DFT results

crystal, symmetry, system, functional, volume [Å³ per atom], experiment
Sr₂Pt₄Ga₃Al, P-4m2, "ε_[001] = -1%, uniaxial", r²SCAN, 20, -
Pb2Mg6Se4Te3S, Fmm2, -1% biaxial strain in the (001) plane, r²SCAN, 31, -
Rb₃TeO₃F₃, R3, -, GAM, 20, -
ordered ZnS₀.₅Te₀.₅, R3m, -, PBEsol, 23, -
AgGa₂PSe₂, I-4m2, biaxially strained by +0.5% in the (001) plane, MACE-MPA-0 (machine-learned potential), 24, -
Cu₂SnS₂Te, Imm2, -, HSE06, 23, -
FeCd2Al3Ga3, P-62m, -, PBEsol, 17, -
MnFeHfSn₂, I-4m2, -, HSE06, 20, -
Ta3NbRu4, I4/mmm, -, PBEsol, 16, -
C11b Cr₂Al, I4/mmm, 4 GPa, r²SCAN, 12, -
Li₃VO₄, I-43m, -, r²SCAN, 8, Li3VO4 (Pmn21): volume 10.65 Å³/atom (diffraction)
rocksalt GeC, -, -, PBEsol, 10, -
VCu₃, Pm-3m, -, PET-OMat-S (machine-learned potential), 13, -
Ta₃W₂Mo, Cmmm, biaxially strained by -0.5% in the (100) plane, EAM (force field), 17, -
C15H7Cl2N4O2, P21/c, at 1 GPa, r²SCAN+D4, 11, "C15H7Cl2N4O2 (P21/c) at ambient pressure: volume 11.85 Å³/atom (293 K, diffraction)"
Sc₄Ru₃Pd, I4₁/amd, -, PBEsol, 16, -
Cs2RbFeF6, I4/m, -, PET-OMat-S (machine-learned potential), 21, -
Sc₃SiCP₂N, Pm, -, MACE-MPA-0 (machine-learned potential), 16, -
Sn2Re2Se5Te3, P3m1, at 2 GPa, r²SCAN+rVV10, 24, -
Rb3NiO2, P42/mnm, no spin, r²SCAN, 24, -
Pt₂NiCu₉, Cmmm, -, EAM (force field), 12, -
CrCo₈, I4/mmm, "ε_[100] = +1.6%, uniaxial", SevenNet-0 (machine-learned potential), 11, -
YNiGe₂, Cmcm, biaxially strained by +3% in the (010) plane, r²SCAN, 18, -
K2NiF4-type Ca₂SiO₄, -, 16 GPa, rigid-ion Morse (force field), 10, Ca2SiO4 (P21/c) at ambient pressure: volume 12.38 Å³/atom (diffraction)
BaIn₂O₄, I4/mmm, -, r²SCAN+D3(BJ), 15, BaIn2O4 (P21/c): volume 14.68 Å³/atom (diffraction)
MgNb₂S₄, Imm2, 4 GPa, SG4, 17, -
K₄Cu₂AsSb, Amm2, "ε_[100] = -1%, uniaxial", PET-OMAD-S (machine-learned potential), 29, -
SnGeSi₄C₄, Cm, biaxially strained by -2.4% in the (010) plane, PBEsol, 13, -
KNCO, R3m, -, PET-OMat-S (machine-learned potential), 21, -
Pt8SbP2, C2/m, -, PET-OMat-S (machine-learned potential), 16, -
Rb₃VSeTe₃, R3m, -, PBEsol, 39, -
MnNbO₃, R-3c, -, PBEsol, 11, -